When Ba6SbB3S12 (space group P21/c) is calculated with r2SCAN meta-GGA, the atomisation energy per atom is 4.77 eV atom⁻¹.
We ran revPBE on orthorhombic perovskite lanthanum gallate and found that its a-axis lattice constant is 5.635 Å, its lattice constant b is 7.933 Å and its lattice parameter c is 5.588 Å. Experiment gives LaGaO3 (Pnma) a = 3.875 Å (perovskite, on the paper's own axes).
We ran HSEsol on γ-copper(I) iodide and found that its a-axis lattice constant is 5.992 Å. Measurements on CuI (F-43m) find a = 6.051 Å (marshite, sphalerite type, 299 K, X-ray diffraction).
When Hg3AsS4Br (space group P63mc) is calculated with r2SCAN0, the volume per atom is 25.9 Å³/atom.
When Ba2CuTeO6 (space group C2/m) (using the r²SCAN-relaxed structure) is calculated with CAM-B3LYP, the calculated band gap is 6.64 eV.
We ran revPBE+D3 on ReO3-type scandium fluoride and found that its shear modulus (isotropic average) is 40.2 GPa, its polycrystalline Young's modulus E is 105 GPa, its isotropic Poisson's ratio is 0.300, its stiffness matrix element C11 is 230 GPa, its stiffness matrix element C12 is 16.2 GPa and its stiffness matrix element C13 is 16.2 GPa.
We ran B3LYP on wurtzite beryllium oxide and found that its a-axis lattice constant is 2.699 Å and its lattice parameter c is 4.384 Å. Measurements on it find a = 2.698, c = 4.38 Å (diffraction).
We ran DFT (PBE) on BeI2 (space group I41/acd) (remark: it relaxed far from the starting structure) and found that its a-axis lattice constant is 13.243 Å and its lattice parameter c is 21.244 Å. In experiments on it, a = 12.19, c = 21.325 Å (diffraction).
We ran HSE06+D3 on chalcopyrite cadmium tin phosphide (space group I-42d) and found that its calculated band gap is 1.37 eV. As measured, it has a band gap of 1.16 eV (300 K, reflectance spectra).
We ran HSE06 hybrid DFT on Mg7Si4O14(OH)2 (space group C2) and found that its calculated band gap is 6.43 eV.
We ran optB86b-vdW on PtTe (space group R-3m) and found that its speed of sound for longitudinal waves is 3.00 km/s, its shear-wave speed is 1.54 km/s and its characteristic Debye temperature Θ is 176 K.
When delafossite cuprous ferrite (space group R-3m) is calculated with RPBE, the a-axis lattice constant is 3.104 Å and the lattice parameter c is 17.320 Å. In experiments on CuFeO2 (R-3m), a = 3.04, c = 17.17 Å (3-layer polytype, powder).